Computed values

PBEsol predicts that GaInAl2N4 (space group P2/m) (remark: without LO-TO splitting) has an ω_max(Γ) of 690 cm⁻¹.
MACE-MPA-0 (machine-learned potential) gives Sn3GeO8 (space group R-3) (remark: without LO-TO splitting) an ω_max(Γ) of 637 cm⁻¹.
LAK gives cubic gallium antimonide (remark: without LO-TO splitting) an ω_max(Γ) of 237 cm⁻¹. Measurements on it find a highest zone-centre phonon of 226 cm⁻¹ (by Raman scattering, on a bulk sample).
MACE-MPA-0 (machine-learned potential) predicts that Ru2CoPdSi8 (ruthenium cobalt palladium silicide) (space group R3m) (remark: without LO-TO splitting) has an ω_max(Γ) of 361 cm⁻¹.
PBE+D3(BJ) predicts that ScTaCl8 (scandium tantalum chloride) (space group P2) ((001)-plane biaxial strain: -1%) (remark: without LO-TO splitting) has an ω_max(Γ) of 407 cm⁻¹.
rev-vdW-DF2 predicts that CrSe2 (space group P63/mmc) (-2% biaxial strain in the (0001) plane) (remark: without LO-TO splitting) has an ω_max(Γ) of 402 cm⁻¹.
PET-OMAD-S (machine-learned potential) predicts that InAlPAs (space group P3m1) (remark: without LO-TO splitting) has an ω_max(Γ) of 378 cm⁻¹.
Stillinger-Weber (force field) predicts that CdHgS2 (space group P3m1) (-3.6% biaxial strain in the (10-10) plane) (remark: without LO-TO splitting) has an ω_max(Γ) of 384 cm⁻¹.
LDA gives a sheet of NbSSe (remark: without LO-TO splitting) an ω_max(Γ) of 375 cm⁻¹.
PBE+D3(BJ) gives w-boron nitride (space group P6_3mc) (uniaxial [0001] strain of +2%) (remark: without LO-TO splitting) an ω_max(Γ) of 1106 cm⁻¹. When unstrained BN (hexagonal, AA' stacking, P63/mmc) is measured, the highest zone-centre phonon is 1366 cm⁻¹ (Raman spectroscopy).
MACE-MPA-0 (machine-learned potential) gives cubic strontium titanate (space group Pm-3m) (remark: without LO-TO splitting) an ω_max(Γ) of 501 cm⁻¹. In experiments on it, the highest zone-centre phonon is 544 cm⁻¹ (cubic perovskite, single crystal, 300 K, infrared ellipsometry).
MACE-MPA-0 (machine-learned potential) gives SrPbTi2O6 (strontium lead titanium oxide) (space group Pmm2) (remark: without LO-TO splitting) an ω_max(Γ) of 703 cm⁻¹.
PET-MAD-S 1.6 (machine-learned potential) gives ZnHgS2 (zinc mercury sulfide) (space group P4/mmm) (remark: without LO-TO splitting) an ω_max(Γ) of 302 cm⁻¹.
PET-OMat-S (machine-learned potential) gives PtCoPd intermetallic (space group Imm2) (remark: without LO-TO splitting) an ω_max(Γ) of 196 cm⁻¹.
MACE-MPA-0 (machine-learned potential) gives Hf2Rh3Pt3B2 (hafnium rhodium platinum boride) (space group P4mm) (remark: without LO-TO splitting) an ω_max(Γ) of 627 cm⁻¹.
PET-OMAD-S (machine-learned potential) gives NaLiAsPN4 (space group I-4) (remark: without LO-TO splitting) an ω_max(Γ) of 932 cm⁻¹.